CaPtSi (P213): calculated and measured properties

### Lattice constant a
| source | value | notes |
|---|---|---|
| DFT-r2SCAN | 6.344 Å | calculated |
| measured | 6.32 Å | - |